Computed values

r²SCAN+D3(BJ) run on As1 Se3 Sn1, 2D slab, bilayer, parallel stacking, Se over Se finished: a-axis lattice constant = 3.837 Å, mean nearest-neighbour (NN) spacing = 2.699 Å, out-of-plane distance between the outermost atoms = 16.84 Å, centre-to-centre interlayer spacing = 10.21 Å
r2SCAN meta-GGA run on Rh1 S1 Sb1 in No. 198 finished: electron effective mass = 2.26 m₀
r2SCAN meta-GGA run on Bi1 Lu2 O2 in No. 139 finished: DOS within ~0.4 eV of E_F = 0.110 states/eV per atom
r²SCAN-L run on La1 O8 Ta2 Y1 in No. 13, m/n superlattice, m = 2, n = 2 finished: directional harmonic mean hole mass ⟨1/m_h*⟩⁻¹ = 2.296 m₀
DFT-LDA run on Nb1 Ti1 in No. 164, m/n superlattice, m = 2, n = 2 finished: DOS within ~0.4 eV of E_F = 1.426 states/eV per atom
WC run on ordered Zr0.5Ti0.5MnCo in No. 44, m/n superlattice, m = 1, n = 1 finished: DOS within ~0.4 eV of E_F = 1.220 states/eV per atom, spin polarization near the Fermi level = -5.06 %, largest local spin magnetic moment μ_spin = 0.734 Bohr magnetons
DFT (PBEsol) run on Au1 Pd2 W1 in No. 166 finished: heat of formation = 0.0 eV per atom
r2SCAN meta-GGA run on Ga2 Ni1 Pt2 Ti1 in No. 38 finished: crystallographic density D_x = 12.36 g/cc, mean nearest-neighbour (NN) spacing = 2.574 Å, a-axis lattice constant = 3.904 Å, cell length b = 3.888 Å, c lattice constant = 11.26 Å, average bond length from Ga to its 12 closest atoms = 2.713 Å
r2SCAN meta-GGA run on Hf1 Lu1 Mn1 Ni2 in No. 47, m/n superlattice, m = 1, n = 1 finished: mean atomic volume = 17 A^3/atom
DFT (PBEsol) run on LuScMn2Ru2Si4 in C222 finished: magnetization M = 0.5 μB per atom
DFT (PBEsol) run on TaTi in P-6m2, 3 + 3 superlattice finished: mean atomic volume = 17 A^3/atom
DFT-LDA run on Os8AlGa in P4/m, 1 + 1 superlattice (remark: doubtful: it includes the strain energy of another functional's geometry) finished: heat of formation = 0.2 eV per atom
r2SCAN meta-GGA run on Ni4Au in Immm finished: magnetization M = 0.6 μB per atom
HSE06 hybrid DFT run on Ni2B in I4/mcm finished: computed E_gap = 0.0 eV [expt.: band gap = 0 eV (metallic, no gap)]
DFT (PBEsol) run on Cu3 Ni3 Rh2 in No. 59, m/n superlattice, m = 2, n = 2 finished: heat of formation = 0.1 eV per atom
r2SCAN meta-GGA run on Ca2 Pt1 Rh1 Si2 in No. 115, m/n superlattice, m = 1, n = 1 finished: crystallographic density D_x = 6.067 g/cc, mean nearest-neighbour (NN) spacing = 2.651 Å, a-axis lattice constant = 4.048 Å, c lattice constant = 7.255 Å, average bond length from Rh to its 4 closest atoms = 2.458 Å, average bond length from Pt to its 4 closest atoms = 2.458 Å
DFT (PBEsol) run on Ni3 W1 in No. 123 finished: mean atomic volume = 12 A^3/atom
TM run on Rh1 V2 in No. 12 finished: computed E_gap = 0.0 eV
DFT-LDA run on Ta2WFe in P4/mmm finished: MAE per unit volume (positive for easy-axis anisotropy) = 1.187 MJ/m³, orbital contribution to the magnetic moment of the most magnetic element = 0.055 Bohr magnetons, Poisson's ratio (Hill) = 0.357, longitudinal wave speed c_L in a polycrystal = 4.721 km/s, S-wave velocity of the polycrystalline material = 2.227 km/s, θ_D^el = 303.3 K
r2SCAN meta-GGA run on Ag1 Cu2 Ir2 Nb2 Ru1 in No. 47, m/n superlattice, m = 1, n = 1 finished: mean atomic volume = 15 A^3/atom
r²SCAN+SOC run on Hf2 N1 Zn1 in No. 63 (remark: doubtful: it includes the strain energy of another functional's geometry) finished: heat of formation = -1.1 eV per atom
PET-OMat-S (machine-learned potential) run on tantalum monophosphide in No. 109 finished: mean atomic volume = 16 A^3/atom
DFT (PBEsol) run on wurtzite indium monoarsenide finished: Voigt–Reuss–Hill shear modulus = 25.57 GPa, Hill-averaged Young's modulus = 66.48 GPa, elastic stiffness c11 = 92.38 GPa, elastic stiffness c12 = 41.70 GPa, elastic stiffness c13 = 30.68 GPa, elastic stiffness c33 = 108.0 GPa [expt.: InAs (F-43m): shear modulus = 29.5 GPa (isotropic average of measured elastic constants), Young's modulus = 76 GPa (polycrystal)]
rSCAN run on Mo3 Ta1 in No. 123 finished: DOS within ~0.4 eV of E_F = 0.480 states/eV per atom